Computed values

Experimentally, unstrained TaC (Fm-3m) has a volume of 11.04 Å³/atom (diffraction). Calculations on rock-salt tantalum carbide (Fm3̄m) (biaxial ε_∥ = -3.6%, (111) plane) with PBEsol yield a volume of 10.4 Å³/atom.
Calculations on AsCl3 (R-3) (at 2 GPa) with N12 yield a computed E_g of 3.70 eV.
Experimentally, unstrained TiPd3 (Pm-3m) has a volume of 13.94 Å³/atom (diffraction). With r2SCAN, we obtain for L12 TiPd3 (Pm-3m) (-1.2% uniaxial strain along [111]) a volume of 14.7 Å³/atom.
With r2SCAN+rVV10, we obtain for Zr3GeP (Cmcm) a N(E) within ~0.4 eV of E_F of 0.562 states/eV per atom.
Calculations on Co₅Al₆ (Immm) (+1.6% [100] uniaxial strain, lateral dimensions fixed) with HSE12s yield a N(E) within ~0.4 eV of E_F of 0.249 states/eV per atom, a strain energy E_s of 3.427 meV per atom and a σ_uniaxial (tensile > 0) of 5.712 GPa.
With rev-vdW-DF2, we obtain for TcPt₃O₆ (Cmmm) (under biaxial strain of +3% in the (010) plane, other dimensions fixed) a N(E) within ~0.2 eV of E_F of 0.511 states/eV per atom, a strain energy E_s of 30.68 meV per atom and a direction-averaged in-plane stress σ_ip (positive for tension) of 13.27 GPa.
With r2SCAN, we obtain for ZrCd₂Sb (I4̄m2) a compression modulus of 87 GPa.
Calculations on CoPdO₃ (R3c) with PET-OMAD-S (machine-learned potential) (remark: without LO-TO splitting) yield an ω_max(Γ) of 591 cm-1.
With r2SCAN, we obtain for RhNi₇ (Fm3̄m) an elastic stiffness constant C44 of 146.2 GPa, a max. atomic spin moment m_s of 0.876 Bohr magnetons, an orbital moment of the most magnetic element of 0.055 Bohr magnetons, a Poisson's ratio (Voigt–Reuss–Hill average) of 0.291, a polycrystalline longitudinal elastic wave velocity v_l of 6.166 km/s and a v_t (polycrystal) of 3.346 km/s.
Calculations on TiAlO₃ (R3̄) (biaxial ε_∥ = +1%, (0001) plane) with PBEsol yield a volume of 9.6 Å³/atom.
With r2SCAN, we obtain for Nb₁₀Ge₇ (P3̄1m) an elastic stiffness constant C33 of 334.3 GPa, an elastic stiffness constant C44 of 80.08 GPa, a Poisson's ratio (Voigt–Reuss–Hill average) of 0.278, a polycrystalline longitudinal elastic wave velocity v_l of 6.123 km/s, a v_t (polycrystal) of 3.394 km/s and an elastic-constant Debye temperature T_D of 440.1 K.
Calculations on CS2 (P42/mnm) (at 1 GPa) with LDA yield a computed E_g of 2.00 eV.